Calculations on Al3As2Ga2N3 in C2, #5 with v2-sregTM yield a calculated VBM–CBM gap of 1.4 eV.

Calculations on an Au_Cu center in copper metasilicate (CuSiO3) in Pmma, #51 (1-in-6 replacement) with r2SCAN (remark: not the ground state; doubtful: it includes the strain energy of another functional's geometry) yield a substitution energy E_sub of 2.8 eV.

With r2SCAN, we obtain for HfNbSi6Ti in Imm2, #44 a cell volume per atom of 15 Å³/atom.

With LDA, we obtain for a neutral V_Sn center (site 4 of 8) in Ge7SiSn8 in P3m1, #156 (cell size N_atoms = 48) a density of states within about 0.4 eV of the Fermi energy of 0.203 states/eV per atom.

Calculations on a neutral Cs_i center in CsIn2KPb2 in P4mm, #99 (cell size N_atoms = 24) with r2SCAN-L (remark: doubtful) yield a density of states within about 0.4 eV of the Fermi energy of 0.217 states/eV per atom.

Calculations on Cu3Si2 in R-3m, #166 with PBEsol yield a cell volume per atom of 12 Å³/atom.

With r2SCAN, we obtain for a neutral Vac_V center in F12NiV2 in P-1, #2 (45-atom supercell, referenced to the pure elements) (remark: doubtful: it includes the strain energy of another functional's geometry) a ΔEf of 19.2 eV.

With PBEsol, we obtain for Nb2O6Sn in C2/m, #12 a ΔEf of -2.4 eV/atom.

With vdW-DF-cx, we obtain for a (001)-oriented surface of AgAu in Pmma, #51 (5.0 Å thick) (remark: doubtful: it includes the strain energy of another functional's geometry) an E_surf of 1.3 J/m².

Calculations on a Fe_Pt center in BaGe3Pt in I4mm, #107 (1-in-5 replacement) with r2SCAN yield a substitution energy E_sub of 2.6 eV.

With DSH, we obtain for chalcopyrite-type CuN2P a calculated widest band gap in the vicinity of the Fermi level of 4.141 eV and a calculated energy gap between occupied and unoccupied states of 4.141 eV.

Calculations on BiCs2I6In in R-3, #148 with r2SCAN yield an electron effective mass m* of 0.16 mₑ.

Calculations on an Ir_Co center in CoSc in Pm-3m, #221 (1-in-16 replacement) with r2SCAN yield a maximum site-projected spin moment of 1.077 μB.

With M06-HF, we obtain for a Sr_Ba center in BaLa2O5Zn in I4/mcm, #140 (1-in-4 replacement) a calculated widest band gap in the vicinity of the Fermi level of 11.58 eV and a calculated energy gap between occupied and unoccupied states of 11.58 eV. As measured, BaLa2O5Zn (I4/mcm) has an optical gap of 4.7 eV (roughly, from a Tauc plot for an indirect gap, at an unstated temperature, by diffuse reflectance, on a powder).

Calculations on a (100)-oriented surface of Au9Sn in C2/m, #12 (14.0 Å thick) with r2SCAN yield an E_surf of 0.9 J/m².

With r2SCAN, we obtain for Al5Ga3Sr2 in C222, #21 an a-axis lattice constant of 6.236 angstrom, a cell parameter along the b axis of 18.82 angstrom and a lattice constant c of 11.01 angstrom.

Calculations on a Sb_Pb center (site 2 of 2) in lead(II) oxide (PbO) in P63mc, #186 (1-in-16 replacement) with r2SCAN+rVV10+SOC yield a substitution energy E_sub of 0.5 eV.

Calculations on a neutral V_Y center in MnSiY in Pnma, #62 (cell size N_atoms = 24) with r2SCAN yield a mean outward relaxation of the nearest neighbours around the defect of -0.012 angstrom and a maximum host-atom displacement of 0.076 angstrom.

With HSE06+D3(BJ), we obtain for a neutral S-on-Se antisite (site 1 of 4) in Hf2TiS2Se4 in P3m1 (36-atom cell, from the pure elements) (remark: doubtful: it includes the strain energy of another functional's geometry) a ΔEf of -0.3 eV.

With r2SCAN+D3(BJ), we obtain for a two-dimensional structure of Mo2S10Sn2W in Cm, #8 (layer count 2) a calculated smallest direct gap of 0.543 eV.

With HSE06, we obtain for a Ni_Li center (site 1 of 2) in wurtz-kesterite GeLi2Se4Zn (1-in-8 replacement) an a-axis lattice constant of 6.600 angstrom, a cell parameter along the b axis of 6.902 angstrom, a lattice constant c of 10.50 angstrom, an average of the 4 shortest interatomic distances from the doping site of 2.467 angstrom and a volume change per atom of -1.081 %.

With r2SCAN+rVV10+SOC, we obtain for Ag3Cu4 in P1, #1 a density of states within about 0.4 eV of the Fermi energy of 0.280 states/eV per atom.

With PBEsol, we obtain for AlIr4 in I4/m, #87 a cell volume per atom of 14 Å³/atom.

With rMS-RPBEl, we obtain for LaYAuSi3 in Fmmm a density of states within about 0.4 eV of the Fermi energy of 0.330 states/eV per atom.

With r2SCAN, we obtain for BiPSb2Y4 in P4/mmm, #123 a cell volume per atom of 29 Å³/atom.

Calculations on Ba6GaSb2 in P-62m, #189 with MS-PBEl (remark: doubtful: it includes the strain energy of another functional's geometry) yield a ΔEf of -0.7 eV/atom.

With PBEsol, we obtain for a neutral V_Ru center in IrRuSi2Y in I-4m2, #119 (cell size N_atoms = 25) a density of states within about 0.4 eV of the Fermi energy of 0.411 states/eV per atom.

With r2SCAN+SOC, we obtain for a (100)-oriented surface of Ba2F6Mg in I4/mmm, #139 (6.0 Å thick) (remark: doubtful: it includes the strain energy of another functional's geometry) an E_surf of 0.7 J/m².

Calculations on a Mo_Nb center in N4NbZr3 in R-3m, #166 (1-in-4 replacement) with r2SCAN+SOC yield a substitution energy E_sub of 1.7 eV.

Calculations on a neutral V_Ca center (site 2 of 3) in Ca5S8Y3 in R-3m, #166 (32-atom supercell, referenced to the pure elements) with HSE06 (remark: doubtful: it includes the strain energy of another functional's geometry) yield a ΔEf of 1.7 eV.

Calculations on Hf4SeTa4Te3 in I4mm, #107 with MACE-MPA-0 (machine-learned potential) (remark: doubtful: it includes the strain energy of another functional's geometry) yield a ΔE_mix vs. P4/nmm HfTaSe and P4/nmm HfTaTe of 4.318 meV/atom.

Calculations on FO3SeY in P21/m, #11 with PBEsol yield a cell volume per atom of 16 Å³/atom.